Task: estimate the LDA result for the WMoC(101̄0) surface [P3̄m1] (10.5 Å thick film) (remark: doubtful: it includes the strain energy of another functional's geometry).
Answer: surface energy 3.51 J/m²

Task: estimate the PET-OMat-S (machine-learned potential) result for the WPt₅(100) surface [Cmmm] (3.9 Å thick film).
Answer: surface energy 1.96 J/m²

Task: estimate the v2-sregTM result for the Zr₃Sn(111) surface [Pm3̄m] (15.3 Å thick film).
Answer: density of states within about 0.2 eV of the Fermi level 1.198 states/eV per atom

Task: estimate the PBEsol result for the (10-10) surface of LiLaAg2P2 [P-3m1] (14.8 Å film).
Answer: work function 4.54 eV

Task: estimate the r2SCAN result for WNi₂ [Immm].
Answer: lattice constant a 2.632 Å, lattice constant b 3.606 Å, lattice constant c 7.653 Å, density 13.77 g/cm³, mean distance to the nearest neighbour 2.531 Å and shortest distance between two atoms 2.531 Å

Task: estimate the HSE06 result for the (001) surface of FeAl [Imma] (12.2 Å film).
Answer: magnetic moment 1.29 μB per atom

Q: What does r2SCAN+rVV10+SOC give for the CsScS₂(112̄0) surface [R3m] (9.6 Å thick film)?
A: The electron affinity is 2.06 eV.

Task: estimate the PBEsol result for NaLi₂AgI₄ [I4̄2m].
Answer: lowest optical phonon at the zone centre (negative if imaginary) 32.69 cm⁻¹

Q: What does PET-OMat-S (machine-learned potential) give for SrMgAu [Pnma]?
A: The lowest optical phonon at the zone centre (negative if imaginary) is 47.56 cm⁻¹.

Q: What does MS1 give for a neutral Bi-on-Ca antisite defect in ordered Sr₀.₅Ca₀.₅Bi₃ [P4/mmm] (calculated in a cell of 32 atoms) (remark: doubtful)?
A: The density of states within about 0.4 eV of the Fermi level is 0.567 states/eV per atom.

Q: What does HSE06 give for La2CrO6 [C2/c]?
A: The volume is 14.2 Å³ per atom.
Experiment gives it a volume of 14.26 Å³/atom (diffraction).

Task: estimate the LDA result for a F dopant on an O site in NaBa₃BiO₆ [R3̄c] (1/24 substitution).
Answer: net spin moment of the cell 0.999 μB and largest spin moment on one atom 0.173 μB

Task: estimate the r2SCAN+rVV10 result for Fe substituting for V in Li3VOF5 [P1] (1 in 4) (remark: doubtful: it includes the strain energy of another functional's geometry).
Answer: substitution energy 4.50 eV

Q: What does SevenNet-l3i5 (machine-learned potential) give for ordered Hf₃Te₀.₇₅S₀.₂₅ [P1]?
A: The highest zone-centre vibration of the computed cell is 244.1 cm⁻¹.

Task: estimate the r2SCAN result for I substituting for Se (next to 3 Cu and 1 Hf) in Cu2HfSe2Te [P-1] (1 in 8).
Answer: substitution energy 1.20 eV

Task: estimate the r2SCAN result for a Sb dopant on a Se site (site 2 of 3) in Cd₅HgSSe₅ [R3] (1/20 substitution).
Answer: lattice constant a 7.516 Å, lattice constant c 21.05 Å, mean distance from the doped site to its 4 nearest neighbours 2.800 Å and change in volume per atom 0.907 %

Task: estimate the r2SCAN result for Fe₂PdAl₂B₂ [Cmmm].
Answer: density of states within about 0.2 eV of the Fermi level 0.313 states/eV per atom, spin polarisation near the Fermi level 1.01 % and largest spin moment on one atom 1.630 μB

Q: What does r2SCAN give for KNa₂YBrCl₅ [P1]?
A: The volume is 28.8 Å³ per atom.

Task: estimate the PBEsol result for Ti3Ni4Ge2Sn2 [Immm].
Answer: density of states within about 0.4 eV of the Fermi level 0.725 states/eV per atom

Q: What does HSE06+D3 give for a nanosheet of CdAlCl₄ [P1̄] (1 ML)?
A: The ionization energy is 7.01 eV.

Task: estimate the HSE06 result for a Ti dopant on a Mo site (site 2 of 2) in Mo₂Ir₅Pt [Amm2] (1/8 substitution).
Answer: density of states within about 0.4 eV of the Fermi level 0.518 states/eV per atom

Q: What does TM give for an In dopant on a Si site in ordered ZrSiTe₀.₅Se₀.₅ [P4mm] (1/8 substitution) (remark: doubtful: it includes the strain energy of another functional's geometry)?
A: The substitution energy is 1.56 eV.

Q: What does v2-sregTM give for Ca₄HfNb₃N₈ [R3̄m]?
A: The density of states within about 0.4 eV of the Fermi level is 0.305 states/eV per atom.

Q: What does HSE06 give for a neutral Al monovacancy in GaAlS₃ [Pnma] (40-atom simulation cell, with respect to the elemental phases) (remark: doubtful: it includes the strain energy of another functional's geometry)?
A: The formation energy is 5.35 eV.

Task: estimate the rev-vdW-DF2 result for a nanosheet of TiSn₄S₈Se₂ [C2/m] (1 ML).
Answer: ionization energy 6.22 eV

Task: estimate the HSE06 result for a neutral Mo monovacancy (next to 6 Al and 6 Pt) in NbMo₂Pt₄Al₄ [Cm] (33-atom simulation cell, with respect to the elemental phases) (remark: doubtful: it includes the strain energy of another functional's geometry).
Answer: formation energy 0.58 eV

Task: estimate the vdW-DF3-opt1 result for a neutral Al-on-La antisite defect in La₂Rh₄AlGe₃ [P4̄m2] (calculated in a cell of 40 atoms).
Answer: density of states within about 0.4 eV of the Fermi level 0.576 states/eV per atom

Q: What does HISS give for InAl₂PSb₂ [P3m1]?
A: The calculated band gap is 0.62 eV.

Q: What does PBEsol give for AgCu₂PSe₄ [I4̄2m]?
A: The shear modulus (Hill average) is 20.63 GPa, the Young's modulus (Hill average) is 56.35 GPa, the elastic constant C11 is 91.91 GPa, the elastic constant C12 is 64.53 GPa, the elastic constant C13 is 60.40 GPa and the elastic constant C33 is 79.14 GPa.

Task: estimate the PBEsol result for Nb₂O₅ [Pbam] (remark: doubtful).
Answer: hole mass (harmonic mean over directions) 4.643 m_e

Task: estimate the PBEsol result for In substituting for W in wolframite-type MgWO4 [P2/c] (1 in 4).
Answer: substitution energy 9.51 eV

Q: What does r2SCAN give for Ti substituting for Ta (next to 5 Ru and 3 Ta) in Ta2Ru [P-3m1] (1 in 24)?
A: The density of states within about 0.4 eV of the Fermi level is 0.433 states/eV per atom.